Simulation summary

| crystal | space group | system | theory | remark | result | experiment |
|---|---|---|---|---|---|---|
| TiLiCs₂Cl₆ | P3̄m1, trigonal | - | r²SCAN | - | hole eff. mass (directional harmonic avg.) 3.988 mₑ; largest local spin magnetic moment μ_spin 0.863 μB | - |
| SnCdPb₂S₄ | P4/mmm, tetragonal | - | HSE06 | - | calculated VBM–CBM gap 0.4 eV | - |
| RuNiCo₆Rh₄ | P1̄, triclinic | - | PBEsol | - | atomic volume 12 A^3/atom | - |
| Bi₆S₂Te₇ | C2/m, monoclinic | (100) in-plane biaxial strain of -1.5% | GW (G₀W₀@r2SCAN) | - | calculated VBM–CBM gap 0.7 eV | - |
| C₂₆H₁₀F₂N₄S₂ | P1̄, triclinic | at a pressure of 2 GPa | rVV10 | - | atomic volume 10 A^3/atom | C26H10F2N4S2 (P-1) at ambient pressure: volume = 11.63 Å³/atom (298 K, diffraction) |
| BaSrMnO4 | I4mm | - | MACE-MPA-0 (machine-learned potential) | - | Hill shear modulus 54.95 GPa; polycrystalline Young's modulus (Hill) 137.1 GPa; VRH Poisson's ratio 0.248; longitudinal sound velocity v_l (polycrystalline) 5.418 km/s; shear sound speed (polycrystalline) 3.138 km/s; θ_D from the mean sound velocity 424.1 K | - |
| Nb2TaVGe2 | Immm | - | r²SCAN | - | bulk modulus K 189 GPa | - |
| Au3Hg4 | I4/mmm | - | PBEsol | - | calculated VBM–CBM gap 0.0 eV | - |
| zircon lutetium vanadate | - | (001) in-plane biaxial strain of +1.5% | r²SCAN | - | atomic volume 13 A^3/atom | unstrained LuVO4 (I41/amd): volume = 12.80 Å³/atom (298 K, diffraction) |
| sulfurous anhydride | Aea2, orthorhombic | at a pressure of 0.5 GPa | HSE06+D3 | - | atomic volume 18 A^3/atom | SO2 (Aea2) at ambient pressure: volume = 18.45 Å³/atom (143 K, diffraction) |
| RuLaN₂ | P3₁21, trigonal | - | PBEsol | - | density of states within about 0.4 eV of the Fermi energy 0.611 states/eV per atom | - |
| Nb5Pb | Cmmm | +1% biaxial strain in the (010) plane | r²SCAN | - | atomic volume 19 A^3/atom | - |
| diantimony trisulfide | - | isolated sheet, -1.6% uniaxial strain along the shortest lattice vector | LDA | - | conduction band minimum below the vacuum level 4.3 eV | - |
| BaCaAg4Ge2S8 | P222 | - | vdW-DF2 | doubtful: it includes the strain energy of another functional's geometry | heat of formation -0.9 eV atom⁻¹ | - |
| CdRb₂CsF₅ | Immm, orthorhombic | - | PBEsol | - | conduction-band effective mass 0.49 mₑ | - |
| Cu₃CdO₄ | Pm3̄n, cubic | - | PBEsol | - | calculated VBM–CBM gap 0.0 eV | - |
| MnIr4Al5 | P4/mmm | - | PBEsol | - | atomic volume 13 A^3/atom | - |
| PtCo3Al4 | Im-3m | - | HISS | doubtful | Hill shear modulus 91.67 GPa; polycrystalline Young's modulus (Hill) 231.2 GPa; C11 245.2 GPa; C12 119.5 GPa; C44 118.0 GPa; VRH Poisson's ratio 0.261 | - |
| Ga₂In₄P₅As | P3m1, trigonal | - | evGW0@r2SCAN | - | calculated smallest direct gap 1.002 eV | - |
| V₂WTaC₄ | C2/m, monoclinic | - | RPA@r2SCAN | - | heat of formation -0.4 eV atom⁻¹ | - |
| CuPbO₂ | Cmmm, orthorhombic | - | N12 | - | calculated VBM–CBM gap 0.0 eV | - |
| GaZnTiZr | I4̄m2, tetragonal | - | PET-OMat-S (machine-learned potential) | - | Hill shear modulus 42.79 GPa; polycrystalline Young's modulus (Hill) 113.0 GPa; C11 157.0 GPa; C12 66.92 GPa; C13 89.24 GPa; C33 140.4 GPa | - |
| Pd₃MnHf₄ | P4/mmm, tetragonal | - | HSE06 | - | calculated VBM–CBM gap 0.0 eV | - |
| CuTmGe | P6₃mc, hexagonal | -2.4% strain applied along the [112̄0] axis | HSE06 | - | calculated VBM–CBM gap 0.0 eV | - |